Experimentally, Ti (P63/mmc) has a volume of 17.64 Å³/atom (diffraction). According to EAM (force field), Ti (Cmcm, orthorhombic) has a volume per atom of 17.9 Å³ per atom.